{"compound": "Ag16Zn8TiSi7Se32", "space_group": "I-4", "method": "HSE06", "energy of formation [eV/atom]": -0.54}
{"compound": "YScO3 (yttrium scandate)", "space_group": "Pnma", "method": "r2SCAN+rVV10", "energy of formation [eV/atom]": -3.92}
{"compound": "Ti7RuS24", "space_group": "P1", "method": "r2SCAN+rVV10", "energy of formation [eV/atom]": -1.02}
{"compound": "Ag2S3", "space_group": "Fdd2", "method": "r2SCAN", "energy of formation [eV/atom]": -0.01}
{"compound": "AgZnGa", "space_group": "F-43m", "method": "r2SCAN", "energy of formation [eV/atom]": 0.11}
{"compound": "YAuSn", "space_group": "P63mc", "method": "r2SCAN+rVV10", "energy of formation [eV/atom]": -0.93}
{"compound": "Al2(SeO4)3 (aluminum selenate)", "space_group": "R-3", "method": "HSE06", "energy of formation [eV/atom]": -1.33, "lab value": "Al2(SeO4)3 (phase not stated): formation enthalpy -2561.7 kJ/mol (298.15 K, crystallinity not checked, solution calorimetry)"}
{"compound": "orthorhombic perovskite potassium niobate", "method": "r2SCAN", "energy of formation [eV/atom]": -2.78, "lab value": "formation enthalpy -1336 kJ/mol, or -2.769 eV/atom (orthorhombic perovskite, powder, 298 K, oxide melt solution calorimetry with thermochemical cycle)"}